DFT results

delafossite CuMnO<sub>2</sub> in R-3m; GGA-PBEsol; V/N: 11 Å³/atom; vs expt.: CuMnO2 (C2/m): volume 11.38 Å³/atom (diffraction)